Computed values

formula; symmetry; system; method; calculated band-gap energy [eV]; measured
In3As2Sb; #10; -; DFT (r2SCAN); 0.00; -
Ta3NbC4; Cmmm; -; rev-vdW-DF2; 0.00; -
In3GaTeSe3; #156; [0001] axis strained uniaxially by +1%; PBEsol+D3(BJ); 0.33; -
AgS; #216; -; DFT (r2SCAN); 0.00; -
Tl3PBr6; #225; -; B3LYP; 1.64; -
CaHfO2S; #123; -; AM05; 2.15; -
BiVS4; #10; under uniaxial strain of +1.5% in the [010] direction, other dimensions fixed; PBE+D3(BJ); 0.00; -
WSSe; #187; -; HSEsol; 1.32; WSSe (P3m1): optical gap 1.84 eV (film, 1 layer, photoluminescence band centre)
InAlP2; #156; (0001) in-plane biaxial strain of +0.5%; PBE+D3(BJ); 1.25; In0.5Al0.5P (zincblende random alloy, F-43m): smallest direct gap 2.6 eV (film, low-temperature optical absorption)
Ga5P3As2; #119; -; B3LYP; 1.93; GaAs0.4P0.6 (alloy, F-43m): band gap 2.1 eV (300 K)
zirconium titanate (ZrTiO4); #31; [100] axis strained uniaxially by +2%; DFT-PBEsol; 3.11; unstrained ZrTiO4 (alloy, Pbcn): band gap 3.65 eV (diffuse reflectance at room temperature)
NaCl-type zirconium monosulfide; -; -; DFT-PBEsol; 0.00; band gap 0 eV (NaCl type, a metal, no gap)
Li4Sb3Br3; #8; -; PBEsol+D3(BJ); 0.00; -
PbCdS2; #8; -; r2SCAN+rVV10; 1.50; -
yttrium tantalate (YTaO4); #115; -; DFT (LDA); 2.24; YTaO4 (phase not stated): optical gap 5.0 eV (luminescence excitation spectrum)
NaMnF3; Pm-3m; -; DFT-PBE; 1.26; -
titania (TiO2); #225; constrained to the HfO2 lattice; GW (G0W0@PBE); 1.91; unstrained TiO2 (phase not stated): band gap 3.0 eV (298 K)
B2 CoFe; #221; (001) in-plane biaxial strain of -1.2%; DFT (r2SCAN); 0.00; unstrained CoFe (phase not stated): band gap 0 eV (metallic, no gap)
ScAl2N3; #164; -; DFT (LDA); 1.92; -
BiSb3S6; #8; -; PBE+D3; 0.31; -
SiGe5N8; #6; (001) in-plane biaxial strain of +1%; DFT-PBE; 2.03; -
SrBiO2Cl; #63; -; DFT-PBE; 3.46; band gap 3.5 eV (powder)
Al4Se3Te3; P2/m; +1.5% biaxial strain in the (001) plane, other dimensions held; PBE+D3(BJ); 0.00; -
HfSn3O8; P2/m; +2.4% biaxial strain in the (001) plane; PBE0@PBE; 3.86; -